compound, space group, system, method, remark, highest zone-center phonon frequency [cm-1], experiment
TaSi3C2Ge2, P3m1, -, DFT (r2SCAN), without LO-TO splitting, 764, -
In2S3 (indium sulfide), R-3m, "+1.5% equibiaxial strain in (0001), other strain components zero", PBE+D3(BJ), without LO-TO splitting, 277, "unstrained In2S3 (tetragonal defect spinel, I41/amd): highest zone-centre phonon 367 cm⁻¹ (Raman scattering)"